Simulation summary

formula & space group & experimental value & theory & result \\
\hline
CaNb$_2$Ru$_3$ & P4/mmm, #123 & - & r2SCAN meta-GGA & resistivity at 300 K (a) 38 μΩ cm; resistivity at 300 K (c) 27 μΩ cm \\
TaSiAs & P4/nmm, #129 & TaSiAs (P4/nmm): resistivity = 310 μΩ cm (nanostructure, 620 nm, in the basal plane, 300 K, four-terminal resistance), resistivity = 398 μΩ cm (nanostructure, 725 nm, 300 K, four-terminal resistance) & PBEsol + SOC & resistivity at 300 K (a) 54 μΩ cm; resistivity at 300 K (c) 52 μΩ cm \\
Nb3Ge2 & P4/mbm & - & r2SCAN meta-GGA & resistivity at 300 K (a) 51 μΩ cm; resistivity at 300 K (c) 130 μΩ cm \\
B33 HfPt & Cmcm & - & r2SCAN meta-GGA & resistivity at 300 K (a) 13 μΩ cm; resistivity at 300 K (b) 27 μΩ cm; resistivity at 300 K (c) 22 μΩ cm \\
Zr$_6$ON$_2$ & Pnnm, #58 & - & r2SCAN meta-GGA & resistivity at 300 K (a) 120 μΩ cm; resistivity at 300 K (b) 120 μΩ cm; resistivity at 300 K (c) 240 μΩ cm \\
D022 TaNi$_3$ & I4/mmm, #139 & - & r2SCAN meta-GGA & resistivity at 300 K (a) 8.9 μΩ cm; resistivity at 300 K (c) 12 μΩ cm \\